Within DFT-HSE06, tetragonal Ir9ScTi2 in P4/mmm, #123 is found to have an elastic modulus C33 of 481.1 GPa, an elastic modulus C44 of 236.0 GPa and a ν (Hill average) of 0.251.

As measured, GeHfIr (Pnma) has a Debye temperature of 301 K (polycrystal, calorimetric, T^3 term of low-temperature specific heat). Within DFT-PBEsol, hexagonal GeHfIr in P63mc, #186 is found to have an elastic modulus C33 of 204.7 GPa, an elastic modulus C44 of 63.35 GPa, a ν (Hill average) of 0.362, a longitudinal acoustic velocity (polycrystalline average) of 4.131 km s⁻¹, a transverse wave speed cT in a polycrystalline solid of 1.920 km s⁻¹ and a Debye temperature from elastic wave velocities of 251.2 K.

Mo2GeSi3 in P4mm was studied in DFT-PBEsol, where its elastic modulus C33 equals 471.1 GPa, its elastic modulus C44 equals 192.8 GPa, its ν (Hill average) equals 0.170, its longitudinal acoustic velocity (polycrystalline average) equals 7.929 km s⁻¹, its transverse wave speed cT in a polycrystalline solid equals 5.002 km s⁻¹ and its Debye temperature from elastic wave velocities equals 685.0 K.

Within DFT-PBEsol, tetragonal HfN5Nb4 in I4/m, #87 is found to have an elastic modulus C33 of 773.6 GPa, an elastic modulus C44 of 92.31 GPa, a ν (Hill average) of 0.298, a longitudinal acoustic velocity (polycrystalline average) of 7.267 km s⁻¹, a transverse wave speed cT in a polycrystalline solid of 3.897 km s⁻¹ and a Debye temperature from elastic wave velocities of 586.9 K.

tetragonal Al5W2 in P4/mbm, #127 was studied in DFT-PBEsol, where its elastic modulus C33 equals 410.4 GPa, its elastic modulus C44 equals 58.27 GPa, its ν (Hill average) equals 0.266, its longitudinal acoustic velocity (polycrystalline average) equals 5.964 km s⁻¹, its transverse wave speed cT in a polycrystalline solid equals 3.369 km s⁻¹ and its Debye temperature from elastic wave velocities equals 441.8 K.

trigonal AsAuHLa in P3m1, #156 was studied in DFT-PBEsol, where its elastic modulus C33 equals 105.5 GPa, its elastic modulus C44 equals 56.79 GPa, its ν (Hill average) equals 0.267, its longitudinal acoustic velocity (polycrystalline average) equals 4.028 km s⁻¹, its transverse wave speed cT in a polycrystalline solid equals 2.270 km s⁻¹ and its Debye temperature from elastic wave velocities equals 286.6 K.

Al2Te5 in I4/m was studied in DFT-PBEsol, where its elastic modulus C33 equals 68.43 GPa, its elastic modulus C44 equals 17.82 GPa, its ν (Hill average) equals 0.163, its longitudinal acoustic velocity (polycrystalline average) equals 2.991 km s⁻¹, its transverse wave speed cT in a polycrystalline solid equals 1.899 km s⁻¹ and its Debye temperature from elastic wave velocities equals 199.0 K.

Rh2NiInC in P4/mmm was studied in DFT-r2SCAN, where its elastic modulus C33 equals 307.5 GPa, its elastic modulus C44 equals 38.41 GPa, its ν (Hill average) equals 0.373, its longitudinal acoustic velocity (polycrystalline average) equals 5.505 km s⁻¹, its transverse wave speed cT in a polycrystalline solid equals 2.480 km s⁻¹ and its Debye temperature from elastic wave velocities equals 355.0 K.

hexagonal MgSc6Sn in P-6m2, #187 was studied in DFT-PBEsol, where its elastic modulus C33 equals 115.6 GPa, its elastic modulus C44 equals 41.92 GPa, its highest Gamma-point phonon wavenumber of the calculated cell equals 252.2 1/cm, its ν (Hill average) equals 0.247, its longitudinal acoustic velocity (polycrystalline average) equals 5.426 km s⁻¹ and its transverse wave speed cT in a polycrystalline solid equals 3.143 km s⁻¹.

tetragonal HfNi4 in I4/m, #87 was studied in DFT-PBEsol, where its elastic modulus C33 equals 246.9 GPa, its elastic modulus C44 equals 92.94 GPa, its ν (Hill average) equals 0.368, its longitudinal acoustic velocity (polycrystalline average) equals 4.953 km s⁻¹, its transverse wave speed cT in a polycrystalline solid equals 2.265 km s⁻¹ and its Debye temperature from elastic wave velocities equals 330.6 K.

tetragonal CaCu2Mg2 in I4/mmm, #139 was studied in DFT-PBEsol, where its elastic modulus C33 equals 85.33 GPa, its elastic modulus C44 equals 23.50 GPa, its ν (Hill average) equals 0.316, its longitudinal acoustic velocity (polycrystalline average) equals 4.748 km s⁻¹, its transverse wave speed cT in a polycrystalline solid equals 2.463 km s⁻¹ and its Debye temperature from elastic wave velocities equals 302.1 K.

tetragonal As2CaCoRu in I-4m2, #119 was studied in DFT-PBEsol, where its elastic modulus C33 equals 45.45 GPa, its elastic modulus C44 equals 40.22 GPa, its ν (Hill average) equals 0.272, its longitudinal acoustic velocity (polycrystalline average) equals 4.131 km s⁻¹, its transverse wave speed cT in a polycrystalline solid equals 2.312 km s⁻¹ and its Debye temperature from elastic wave velocities equals 298.7 K.

tetragonal Ag2ScY3 in P4/mmm, #123 was studied in DFT-PBEsol, where its elastic modulus C33 equals 79.39 GPa, its elastic modulus C44 equals 39.06 GPa, its ν (Hill average) equals 0.292, its longitudinal acoustic velocity (polycrystalline average) equals 4.143 km s⁻¹, its transverse wave speed cT in a polycrystalline solid equals 2.246 km s⁻¹ and its Debye temperature from elastic wave velocities equals 256.9 K.

Within DFT-PBEsol, Sc2Cu3 in I4/mmm is found to have an elastic modulus C33 of 143.7 GPa, an elastic modulus C44 of 54.82 GPa, a ν (Hill average) of 0.334, a longitudinal acoustic velocity (polycrystalline average) of 5.141 km s⁻¹, a transverse wave speed cT in a polycrystalline solid of 2.566 km s⁻¹ and a Debye temperature from elastic wave velocities of 344.7 K.

tetragonal Mg4Pt5Ti in P4/mmm, #123 was studied in DFT-PBEsol, where its elastic modulus C33 equals 187.1 GPa, its elastic modulus C44 equals 88.20 GPa, its ν (Hill average) equals 0.299, its longitudinal acoustic velocity (polycrystalline average) equals 4.340 km s⁻¹, its transverse wave speed cT in a polycrystalline solid equals 2.325 km s⁻¹ and its Debye temperature from elastic wave velocities equals 311.2 K.

tetragonal Mg4NbRh5 in P4/mmm, #123 was studied in DFT-PBEsol, where its elastic modulus C33 equals 200.3 GPa, its elastic modulus C44 equals 76.38 GPa, its ν (Hill average) equals 0.299, its longitudinal acoustic velocity (polycrystalline average) equals 5.288 km s⁻¹, its transverse wave speed cT in a polycrystalline solid equals 2.831 km s⁻¹ and its Debye temperature from elastic wave velocities equals 382.2 K.